Simulation summary

When rhombohedral BiCl3 (R-3c) is calculated with DFT-r2SCAN, the V/N is 29.7 Å³/atom. Experimentally, BiCl3 (Pna21) has a volume of 27.58 Å³/atom (diffraction). When orthorhombic SnAcGe (Cmcm) is calculated with DFT-r2SCAN, the V/N is 30.0 Å³/atom. When monoclinic Zn2NH2F3 (Cm) is calculated with r2SCAN+rVV10, the V/N is 10.8 Å³/atom. We ran r2SCAN+rVV10 on rhombohedral AlNa3F6 (R-3) and found that its V/N is 12.3 Å³/atom. In experiments on AlNa3F6 (P21/c), the volume is 11.72 Å³/atom (diffraction).